First-principles data

With r2SCAN with spin-orbit coupling, we obtain for La2IrSi in I41md a Fermi-surface-averaged spin splitting in r²SCAN of 80 meV. With GGA-PBE, we obtain for lithium hexaboride in Cmmm a shear modulus of 156 GPa and a tensile modulus of 364 GPa. With r2SCAN meta-GGA, we obtain for Cu2Be3S4 in P-4m2 a magnetic moment per atom of 0.00 μB/atom. Calculations on Ni<sub>9</sub>Ga in P-1 with GGA-PBE yield a bulk modulus of 191 GPa. Calculations on TiI₂F₂ in Immm (spin-restricted) with r2SCAN+D4 yield a volume per atom of 28.1 Å³ per atom. With r2SCAN+D3, we obtain for dipotassium hexabromoplatinate in P2<sub>1</sub>/c a formation enthalpy of -1.16 eV per atom. In the lab, K2PtBr6 (Fm-3m) shows a formation enthalpy of -1040 kJ/mol (single crystal, 298 K). Calculations on LiSrWF<sub>8</sub> in I-4 with r2SCAN+U yield a maximum atomic magnetic moment μ<sub>max</sub> of 0.50 Bohr magnetons, a net magnetization of 0.08 T and an E(lowest non-FM order) − E(FM) of 0.0 meV per magnetic atom. Calculations on Hf2Pd2Zn in P4/mbm with GGA-PBE yield a volumetric mass density of 11.42 g/cc, a formation energy with respect to competing phases of 56 meV/atom, a cohesive energy of 4.79 eV per atom and an electronic density of states at the Fermi level N(E<sub>F</sub>) of 0.79 per eV per atom. Calculations on yttrium triiodide in P6<sub>3</sub>/mcm with r2SCAN+rVV10 yield a volumetric mass density of 4.47 g/cc and a cohesive energy of 3.75 eV per atom. As measured, YI3 (R-3) has a cohesive energy of 3.46 eV per atom (heats of formation). As measured, YI3 (trigonal, R-3) has a density of 4.62 g/cm³. With r2SCAN meta-GGA, we obtain for barium dihydroxide in Cc a volume per atom of 12.3 Å³ per atom. As measured, Ba(OH)2 (P21/c) has a volume of 12.54 Å³/atom (300 K, diffraction). Calculations on Ba<sub>2</sub>IrH<sub>5</sub> in I4mm with r2SCAN meta-GGA yield a magnetic moment per atom of 0.00 μB/atom. Calculations on Th3PaO8 in P4/mmm with r2SCAN meta-GGA yield a formation energy with respect to competing phases of 10 meV/atom and an electronic density of states at the Fermi level N(E<sub>F</sub>) of 0.12 per eV per atom. With r2SCAN meta-GGA, we obtain for BeSc<sub>2</sub>(SO<sub>4</sub>)<sub>4</sub> in P-4 a volume per atom of 14.6 Å³ per atom. With r2SCAN meta-GGA, we obtain for ordered Cs<sub>0.5</sub>Rb<sub>0.5</sub>NaO in P4mm a formation enthalpy of -1.21 eV per atom. With r2SCAN meta-GGA, we obtain for W<sub>2</sub>FeNiB<sub>2</sub> in Pmn2<sub>1</sub> a volume per atom of 10.3 Å³ per atom. With r2SCAN meta-GGA, we obtain for Lu<sub>2</sub>IrAl<sub>3</sub> in P6<sub>3</sub>/mmc a magnetic moment per atom of 0.00 μB/atom. With r2SCAN meta-GGA, we obtain for SnInLiF₆ in Pc, #7 a volumetric mass density of 4.27 g/cc and a cohesive energy of 4.09 eV per atom. With r2SCAN meta-GGA, we obtain for Co2Al5 in P63/mmc a volume per atom of 13.5 Å³ per atom. When it is measured, the volume is 13.67 Å³/atom (diffraction). With r2SCAN meta-GGA, we obtain for Ca2PtRhO6 in P21/c a formation enthalpy of -1.86 eV per atom. With r2SCAN meta-GGA, we obtain for RaTiO3 in R3m a formation enthalpy of -3.29 eV per atom. Calculations on W2Co2NiSi in Cmcm with r2SCAN meta-GGA yield a formation enthalpy of -0.23 eV per atom. Calculations on LaRh<sub>2</sub>Be<sub>2</sub> in I4/mmm (non-spin-polarized) with r2SCAN meta-GGA yield a shear modulus of 46 GPa and a tensile modulus of 114 GPa. Calculations on KBS<sub>3</sub> in P2<sub>1</sub>/c with r2SCAN meta-GGA yield a formation enthalpy of -0.82 eV per atom. Calculations on K<sub>4</sub>PdP<sub>2</sub>S<sub>8</sub> in P-1 with r2SCAN+rVV10 yield a formation enthalpy of -0.99 eV per atom.